## HoN (Fm-3m), on the r2SCAN structure
G0W0 and the Wannier-Mott model, for the lowest exciton, which may be dark or indirect results
remark: estimated for the indirect exciton, with the direct one at 1.34 eV, and with the binding by the Wannier–Mott model; 4f levels left out
calculated optical gap: 0.91 eV
experimental value: HoN (Fm-3m): smallest direct gap = 1.48 eV (film, optical spectroscopy)

## B2 ScPt (Pm-3m)
LAK results
lattice constant a: 3.318 Å
experimental value: a = 3.268 Å